First-principles data

Crystal  Space group  System  Theory  Remark  Result  experiment
ScSbSe₃  P2₁/m, #11  under uniaxial strain of +2% in the [100] direction, other dimensions fixed  rVV10  without LO-TO splitting  highest zone-center phonon frequency 244 cm⁻¹  -
Mo2CoP  Amm2  -  r2SCAN  doubtful  resistivity at 300 K 58.8 μΩ cm  -
La₂NbAsO₈  I-4m2, #119  -  MACE-MPA-0+D3(BJ) (machine-learned potential)  -  transverse speed of sound in a polycrystal 2.610 km/s; elastic Debye temperature 348.1 K  -
Ba₂CaO₃  Immm, #71  -  LDA  -  calculated smallest direct gap 1.976 eV  -
CdZn3O4  Pmm2  -  r2SCAN  -  calculated smallest direct gap 0.684 eV  CdZn3O4 (alloy, P63mc): band gap 2.46 eV (film, near-band-edge luminescence)
NbMo₃S₂Se₆  P3m1, #156  -  r2SCAN+D3(BJ)+SOC  -  formation energy -0.86 eV per atom  -
Pb₃Sn₃S₂Se₄  P-3m1, #164  under uniaxial strain of +2.25% in the [1-100] direction, other dimensions fixed  HISS+SOC  -  energy relative to the unstrained cell 4.204 meV/atom; uniaxial stress, positive in tension 1.888 GPa  -
SrZnC₂O₆  R-3, #148  -  SevenNet-l3i5+D3(BJ) (machine-learned potential)  -  formation energy -1.89 eV per atom  -
In2AgSn2  P-3m1  -  PET-OMAD-S (machine-learned potential)  -  elastic constant C44 14.64 GPa; Poisson's ratio (Hill average) 0.409; longitudinal speed of sound in a polycrystal 2.800 km/s; transverse speed of sound in a polycrystal 1.099 km/s; elastic Debye temperature 125.4 K  -
La₂CdAl₇  P4mm, #99  -  r2SCAN  doubtful: the average over energy may be far from the value at the Fermi level itself, and can even change the other way  density of states within about 0.2 eV of the Fermi level 0.402 states/eV per atom  -
Pd₂AgGa  I4/mmm, #139  -  HSE06  -  volume 15.3 Å³ per atom  -
CaSn₂S₃  I4/mmm, #139  -  HSE06  -  volume 24.2 Å³ per atom  -
RbCaSbI₆  P312, #149  -  PET-OMAD-S (machine-learned potential)  -  lowest optical phonon at the zone centre (negative if imaginary) 10.36 cm⁻¹  -
ScAlF₆  Fm-3m, #225  -  PBEsol  without LO-TO splitting  highest zone-center phonon frequency 673 cm⁻¹  -
YHfPt₄Al₂  P-6m2, #187  -  r2SCAN  -  density of states within about 0.2 eV of the Fermi level 0.514 states/eV per atom  -
TaW₂VP₄  C2, #5  -  PBEsol  -  bulk modulus 229 GPa  -
Sc₂ZnPd  Fm-3m, #225  -  HSE06  -  calculated band gap 0.00 eV  -
Mg₂PtPd  Cmmm, #65  -  r2SCAN  -  density of states within about 0.2 eV of the Fermi level 0.215 states/eV per atom; mean Fermi velocity 10.50 10⁵ m/s; Drude plasma energy (mean over directions) 6.755 eV; resistivity times mean free path, ρλ (mean over directions) 13.04 10⁻¹⁶ Ω m²  -
Mn₂Fe₂Ni  I4mm, #107  under uniaxial strain of +1% in the [001] direction, other dimensions fixed  r2SCAN  -  density of states within about 0.2 eV of the Fermi level 0.570 states/eV per atom; spin polarisation near the Fermi level -47.99 %; largest spin moment on one atom 3.769 μB; energy relative to the unstrained cell 7.128 meV/atom; uniaxial stress, positive in tension -3.296 GPa  -
TaPt2Se2S3Te  Cm  -  BEEF-vdW  -  formation energy -0.46 eV per atom  -
KBaSb  P4/nmm  -  MVS  -  onset of strong absorption (10 per μm) 2.498 eV; reflectance at 589 nm 23.23 %; refractive index at 589 nm 2.846; extinction coefficient at 589 nm 0.193; refractive index at 193 nm 1.030; extinction coefficient at 193 nm 1.071  -
Pb₂HgSTe₂  P-3m1, #164  -  PBEsol  -  density of states within about 0.2 eV of the Fermi level 0.159 states/eV per atom  -
FeCu2Pt  P4/mmm  -  HSE06  doubtful: the cell and its end members may not have kept one structure  energy of mixing from Fe3Pt and Cu3Pt in the Pm-3m structure 6.175 meV/atom  -
CaZr₂Ru₂  I4/mmm, #139  -  PET-OMat-S (machine-learned potential)  -  formation energy -0.23 eV per atom  -
Y₂O₂BrI  P4mm, #99  -  LDA  -  calculated band gap 3.37 eV  -
Sr₂Cu  Pnnm, #58  -  r2SCAN  without LO-TO splitting  highest zone-center phonon frequency 134 cm⁻¹  -
MnAgZnIn  P4mm  -2.25% uniaxial strain along [110], other dimensions held  HSE06  doubtful: it relaxed to a cell whose proportions differ from the given one's by over 8%  lowest optical phonon at the zone centre (negative if imaginary) 69.38 cm⁻¹  -
magnesium silicon nitride (MgSiN₂)  R-3m, #166  -  r2SCAN  doubtful: the gap is so narrow that the bands may be crossed or inverted  calculated smallest direct gap 0.625 eV  MgSiN2 (Pna21): smallest direct gap 6.35 eV (film, optical transmittance)
Pb₃SnSe₃S  Cm, #8  -  r2SCAN+rVV10  doubtful: the gap is so narrow that the bands may be inverted  mean electron effective mass 0.12 electron masses  -
FePt₂  Immm, #71  -  HSE06  doubtful: it relaxed to a cell whose proportions differ from the given one's by over 8%  net magnetic moment 1.41 μB per atom  -
AgTlGeCl6  P312  -  r2SCAN+SOC  -  calculated band gap 1.50 eV  -
Zr₂AuAg  P4mm, #99  -  r2SCAN  -  density of states within about 0.2 eV of the Fermi level 0.521 states/eV per atom; mean Fermi velocity 4.941 10⁵ m/s; Drude plasma energy (mean over directions) 4.348 eV; Drude plasma energy (in the basal plane) 4.499 eV; Drude plasma energy (along c) 4.030 eV; resistivity times mean free path, ρλ (mean over directions) 14.00 10⁻¹⁶ Ω m²  -